| compound | symmetry | system | method | mean atomic volume [Å^3/atom] | observed |
|---|---|---|---|---|---|
| anatase TiO2 | - | under uniaxial strain of +0.5% in the [110] direction | CHGNet 0.3.0 (machine-learned potential) | 11.7 | unstrained TiO2 (I41/amd): volume 11.36 Å³/atom (diffraction) |
| Hf2BaSrO6 | P4/mmm | - | DFT (r2SCAN) | 14.3 | - |
| Ti3WHfC5 | R3m | (0001) plane strained biaxially by -1% | DFT-PBEsol | 10.3 | - |
| SbBN2 | R3 | - | PBE+D3(BJ) | 15.4 | - |
| Ni3PdFe2Mn2 | Pmmm | under uniaxial strain of +0.75% in the [010] direction | MACE-MPA-0 (machine-learned potential) | 12.4 | - |
| rock-salt CsF | Fm-3m | - | DFT (r2SCAN) | 27.2 | volume 27.11 Å³/atom (diffraction) |
| SnPbSe2 | R-3m | under uniaxial strain of +3.6% in the [11-20] direction | DFT-PBE | 29.2 | - |
| sulvanite-type Cu3NbS4 | P-43m | - | DFT-PBE | 21.3 | volume 20.80 Å³/atom (294 K, diffraction) |
| CsO | Immm | (100) plane strained biaxially by +2% | DFT-PBEsol | 26.0 | unstrained CsO (Immm): volume 26.11 Å³/atom (diffraction) |
| Mn6Fe3GeSi2 | P-3m1 | (0001) plane strained biaxially by -0.75% | DFT-PBEsol | 10.7 | - |
| AuTh | Cmcm | - | DFT-PBEsol | 25.1 | - |
| Al2NiTi | Pmc21 | (100) plane strained biaxially by +2% | DFT-PBE | 14.9 | - |